Calculated properties

With LAK, we obtain for Ruddlesden–Popper Sr3Ti2O7 [I4/mmm] (-0.8% uniaxial strain along [110]) a mean electron mass of 0.69 electron masses.
With DFT-PBE, we obtain for cubic Laves phase TaCo2 a lattice constant a of 6.733 Å, a density of 13.01 g/cm³, a mean distance to the nearest neighbour of 2.517 Å, a shortest distance from Co to its first shell of neighbours of 2.380 Å and a longest distance from Co to its first shell of neighbours of 2.380 Å. Experimentally, TaCo2 (Fd-3m) has a = 6.72 Å (MgCu2 type (C15)). Experimentally, TaCo2 (α, MgZn2 type, P63/mmc) has a density of 12.73 g/cm³ (X-ray density, X-ray diffraction).
Calculations on CuTaS3 [No. 62] ((001) in-plane biaxial strain of +0.5%) with DFT-HSE06 yield a theoretical smallest direct gap of 1.116 eV. Experimentally, unstrained CuTaS3 (Pnma) has a band gap of 1.24 eV (photoluminescence).
With DFT-r2SCAN, we obtain for gallium phosphate [No. 82] (remark: doubtful) a hole mass (harmonic mean over directions) of 4.579 m_e.
Calculations on Si3Ge2C3 [No. 35] ((001) in-plane biaxial strain of -1.5%) with DFT-PBE yield an energy relative to the unstrained cell of 5.567 meV/atom and a mean in-plane stress, positive in tension of -4.410 GPa.
Calculations on ordered Ga0.5Al0.5Sb [No. 115] (+1% [110] uniaxial strain) with PET-OMat-S (machine-learned potential) yield a volume of 30.3 Å³ per atom.
With GFN1-xTB (tight binding), we obtain for ordered Sn0.125Si0.875 [No. 38] a volume of 23.0 Å³ per atom.
Calculations on CoNi3Si4 [No. 146] ((0001) in-plane biaxial strain of +3%) with DFT-PBE yield a strain normal to the (0001) plane of -2.744 %.
With DFT (LDA), we obtain for Zr3GeO8 [No. 38] a mean electron mass of 0.74 electron masses.
With PET-OMat-S (machine-learned potential), we obtain for Rb5AgTe3 [P-62m] (remark: without LO-TO splitting) a top optical phonon of 121 cm⁻¹.
Calculations on PAsO4 [No. 62] with PBE+D3(BJ) yield a hole mass (harmonic mean over directions) of 3.139 m_e.
Calculations on a freestanding sheet of CaSn3O4 (under an in-plane biaxial strain of +3%) with PET-MAD-S 1.6+D3(BJ) (machine-learned potential) yield an energy relative to the unstrained cell of 12.27 meV/atom and a mean in-plane stress, positive in tension of 1.656 N/m.
With HSE06@PBE, we obtain for BePb2S2Se [No. 156] (in the unit cell of BeCd2S2Se) a theoretical smallest direct gap of 1.247 eV.
Calculations on A7 antimony ((0001) in-plane biaxial strain of +2.4%) with revPBE (remark: doubtful) yield a density of states within about 0.2 eV of the Fermi level of 0.062 states/eV per atom.
With DFT-r2SCAN, we obtain for La3CrO6 [No. 36] a largest spin moment on one atom of 2.730 μB.
Calculations on Li2FeTe2 [No. 115] with DFT-PBE (remark: not the ground state) yield a net moment of 0.80 μB per atom.
Calculations on MnP-type nickel monosilicide (+1% [010] uniaxial strain) with DFT-PBE yield a lattice constant a of 5.176 Å, a lattice constant b of 3.374 Å, a lattice constant c of 5.606 Å, a density of 5.886 g/cm³, a mean distance to the nearest neighbour of 2.288 Å and a shortest distance from Ni to its first shell of neighbours of 2.288 Å. Measurements on NiSi (orthorhombic Pnma) find a = 5.178, b = 3.331 Å (Pnma setting, powder XRD, on the paper's own axes). Measurements on unstrained NiSi (Pnma) find a density of 5.99 g/cm³.
With DFT-r2SCAN, we obtain for Ga4N3As [No. 25] (sheared by +1.5% between the [010] and [100] axes) a density of states within about 0.2 eV of the Fermi level of 0.077 states/eV per atom.
With DFT-PBEsol, we obtain for spinel iron chromite ((001) in-plane biaxial strain of +1%) a volume of 10.2 Å³ per atom. Experiment gives unstrained FeCr2O4 (Fd-3m) a volume of 10.50 Å³/atom (diffraction).
Calculations on TaOS [No. 65] with DFT-PBE yield a volume of 15.6 Å³ per atom.
With DFT-PBE, we obtain for yttrium tantalate [No. 4] ((010) in-plane biaxial strain of +1%) a lattice constant a of 5.252 Å, a lattice constant b of 5.186 Å, a lattice constant c of 5.482 Å, a density of 7.497 g/cm³, a mean distance to the nearest neighbour of 2.045 Å and a shortest distance from Ta to its first shell of neighbours of 1.952 Å. Experiment gives unstrained YTaO4 (phase not stated) a density of 7.5 g/cm³ (Nb-activated phosphor).
With WC, we obtain for YGaSn [No. 189] a density of states within about 0.2 eV of the Fermi level of 0.400 states/eV per atom.
Calculations on AuIn3 [No. 12] with RPBE+D3 yield a density of states within about 0.2 eV of the Fermi level of 0.405 states/eV per atom and a mean Fermi velocity of 9.672 10⁵ m/s.
Calculations on CaMnGe2O7 [No. 40] with DFT-r2SCAN yield a net moment of 0.27 μB per atom.